Computed values

Calculations on TiMnIr2 (P4/mmm) with DFT-r2SCAN yield a formation energy per atom of -0.78 eV per atom.
Calculations on the (100) surface of ThNi₅Si₃ (Pnma) with the study of adsorption in HSE06 (starting from r²SCAN's structures) yield a HSE06 ΔE_ads(H) of -0.79 eV, an E_ads of CO (HSE06) of -1.711 eV and a ΔE_ads(H) − ΔE_ads(CO) (HSE06) of 0.92 eV.
Calculations on Ag16Be7NiGe8S32 (C2) with DFT-r2SCAN yield a density ρ of 4.51 g cm⁻³, an E_compound − E_competing phases of 3 meV per atom and a crystal binding energy relative to isolated atoms of 3.67 eV per atom.
With r²SCAN+rVV10, we obtain for La₃SnTe₂ (C2/c) an atomic volume of 34.5 Å3/atom.
With DFT-r2SCAN, we obtain for As at infinite dilution in ordered TiGe₁.₅Si₀.₅ (C222₁) a solution energy of As of -0.48 eV, an arsenic solution energy E_sol at saturation of 0.32 eV, a misfit volume of As of 2.6 Å^3 and an enthalpy of solution at saturation relative to that from the pure element of 0.80 eV.
Calculations on BaBe2Si2O7 (Pmn21) with r²SCAN0 yield a net spin moment of 0.00 Bohr magnetons per atom.
Calculations on the (0001) surface of EuGdPd₂P₂ (P6₃/mmc) with DFT-r2SCAN yield a WF of 1.95 eV.
With DFT-r2SCAN, we obtain for MgV3O6 (C2/m) a net spin moment of 0.00 Bohr magnetons per atom.
With r²SCAN+U, we obtain for Fe₁₁O₁₂ (P-1) a density ρ of 5.63 g cm⁻³ and an E_compound − E_competing phases of 40 meV per atom.
With a search for hops corrected in HSE06 (with a learned potential, which alone relaxed some or all structures), we obtain for La₃GdO₆ (Ia-3) (ion: Cu, by: interstitial, directions: 1) a HSE06-calculated migration energy Em of Cu_i along the easiest route of 1.376 eV.
With DFT-r2SCAN, we obtain for ZrTaZn₆ (P4/mmm) a lowest energy change on exchanging the positions of two dissimilar atoms of 0.04 eV.
Measurements on Be2C (Fm-3m) find a volume of 6.77 Å³/atom (diffraction). Calculations on diberyllium carbide (Fm-3m) with r²SCAN+rVV10 yield an atomic volume of 6.8 Å3/atom.
With DFT-r2SCAN, we obtain for the (10-11) surface of BaTa2O6 (P-31m) a H₂ adsorption energy ΔE_ads in the molecular state from r2SCAN of -0.11 eV.
With r²SCAN+rVV10, we obtain for CrP2Se6 (R3) a maximum magnetic moment on an individual atom of 2.73 μB, a magnetic polarization J of 0.11 T, a modulus of the electron spin polarization P(EF) of 100 % and a FM stabilisation energy against the most favourable competing order of 16 meV per magnetic atom.
With PBE0, we obtain for tetrarooseveltite (bismuth(III) arsenate) a computed energy gap of 5.13 eV.
With HSEsol, we obtain for CaCd₃Zn₈Te₁₂ (P1) a net spin moment of 0.00 Bohr magnetons per atom.
With DFT-PBEsol, we obtain for La₈Hf₁₅FeIr₁₆ (P-4m2) a B0 of 141 GPa.
Calculations on Ba16O15S (Im-3m) with DFT-PBEsol yield a density ρ of 5.99 g cm⁻³ and an E_compound − E_competing phases of 33 meV per atom.
With DFT-r2SCAN, we obtain for TaFe2B2 (P4/mbm) a formation energy per atom of -0.08 eV per atom.
Calculations on CdSb2Se4 (C2/m) with the study of doping limits (r²SCAN+rVV10, against HSE06's band edges) yield a lowest Fermi level attainable by p-type doping, referenced to the VBM of 0.41 eV and an n-type Fermi-level limit below EC of 0.52 eV.
With r²SCAN+rVV10, we obtain for the (10-11) surface of SrIn2P2 (P63/mmc) (remark: may be polar) an E_surf of 0.95 J m-2.
With DFT-r2SCAN, we obtain for FeIrO₄ (Cmmm) a shear elastic modulus of 92 GPa and an elastic modulus of 243 GPa.
Experimentally, FeRh (Pm-3m) has an ordered moment of 3.3 μB (for Fe, in the antiferromagnetic phase, by neutron diffraction) and a saturation moment per atom of 1.85 μB (CsCl-type, polycrystal, 52.0 at.% Rh; high-temperature ferromagnetic phase, extrapolated to 0 K, magnetization). Calculations on CsCl-type iron rhodium with DFT-r2SCAN yield a maximum magnetic moment on an individual atom of 3.43 μB, a magnetic polarization J of 1.92 T, a modulus of the electron spin polarization P(EF) of 82 % and a FM stabilisation energy against the most favourable competing order of 56 meV per magnetic atom.
With r²SCAN+D4, we obtain for ScSbS3 (R3m) a shear elastic modulus of 22 GPa and an elastic modulus of 56 GPa.
Calculations on the (001) surface of MgRuGe (P4/nmm) with r²SCAN+rVV10 yield an E_surf of 0.96 J m-2.
Calculations on tetragonal perovskite sodium tantalum oxide with DFT-r2SCAN yield a shear elastic modulus of 121 GPa and an elastic modulus of 288 GPa.
With DFT-r2SCAN, we obtain for BiSb24As7S48 (Cm) a computed energy gap of 1.19 eV.
Calculations on the (100) surface of Fe13Ir3 (P4/mmm) with DFT-r2SCAN yield an E_surf of 2.68 J m-2.
Calculations on Zr₃Cu₃O (Fd-3m) with DFT-r2SCAN yield a density ρ of 7.72 g cm⁻³, an E_compound − E_competing phases of 52 meV per atom, a crystal binding energy relative to isolated atoms of 5.42 eV per atom and a density of states at the Fermi level of 0.75 per eV per atom.
With DFT-HSE06, we obtain for Bi₂O₂(SeO₄) (C2/c) a computed energy gap of 3.68 eV.
With r²SCAN+rVV10, we obtain for the (010) surface of ordered MgSe₀.₈S₀.₂ (Immm) an E_surf of 0.53 J m-2.
In the lab, CaZrO3 (Pnma) shows a density of 4.621 g/cm³ (perovskite type, X-ray cell volume). With DFT-r2SCAN, we obtain for orthorhombic CaZrO3 (Pnma) a density ρ of 4.62 g cm⁻³, an E_compound − E_competing phases of -20 meV per atom and a crystal binding energy relative to isolated atoms of 6.84 eV per atom.